{"compound": "CsDyTe3Zn", "space_group": "Cmcm", "method": "RPBE", "cell length a [Å]": 4.518, "cell length b [Å]": 17.937, "c [Å]": 11.933, "experiment": "a = 4.384, b = 16.709, c = 11.619 Å (153 K, diffraction, on the paper's own axes)"}
{"compound": "tetragonal C2Sr", "space_group": "I4/mmm", "method": "optB86b-vdW", "atomic volume [Å³/atom]": 18.7, "experiment": "volume = 19.09 Å³/atom (diffraction)"}
{"compound": "NaP2S6Sm", "space_group": "P2_1/c", "method": "PBEsol", "atomic volume [Å³/atom]": 21.5, "experiment": "volume = 21.80 Å³/atom (diffraction)"}
{"compound": "D022 Al3Ta", "method": "revPBE+D3", "atomic volume [Å³/atom]": 15.2, "experiment": "volume = 15.75 Å³/atom (293 K, diffraction)"}
{"compound": "kagome-staircase Ni3O8V2", "method": "r2SCAN0", "net magnetic moment μ [μB per atom]": 0.15}
{"compound": "hambergite (BBe2HO4)", "method": "PBE+D3", "formation energy per atom [eV atom⁻¹]": -2.36}
{"compound": "cubic diamond (C)", "method": "vdW-DF2", "bulk modulus B_0 [GPa]": 400, "experiment": "bulk modulus = 443 GPa (diamond)"}
{"compound": "LiCa3OsO6", "space_group": "R-3c", "method": "revPBE+D3", "atomic volume [Å³/atom]": 12.0, "experiment": "volume = 12.17 Å³/atom (290 K, diffraction)"}
{"compound": "zinc-blende HgSe", "method": "PBEsol", "atomic volume [Å³/atom]": 28.9, "experiment": "volume = 27.98 Å³/atom (diffraction)"}
{"compound": "KLuO8W2", "space_group": "C2/c", "method": "r2SCAN+D3", "longitudinal sound speed [km s⁻¹]": 4.68, "shear wave velocity [km s⁻¹]": 2.39, "Debye characteristic temperature [K]": 335, "experiment": "Debye temperature = 303 K (calorimetric, T^3 term of the low-temperature heat capacity)"}
{"compound": "Si3Ti5", "space_group": "P6_3/mcm", "method": "PET-OMat (a learned potential that was trained on PBE), at its own relaxed structure and not DFT's", "atomic volume [Å³/atom]": 15.5, "experiment": "volume = 15.57 Å³/atom (diffraction)"}
{"compound": "F2Pb", "space_group": "Fm-3m", "method": "r2SCAN0", "formation energy per atom [eV atom⁻¹]": -2.57, "experiment": "formation enthalpy = -675.99 kJ/mol, or -2.3354 eV/atom (beta, 298.15 K)"}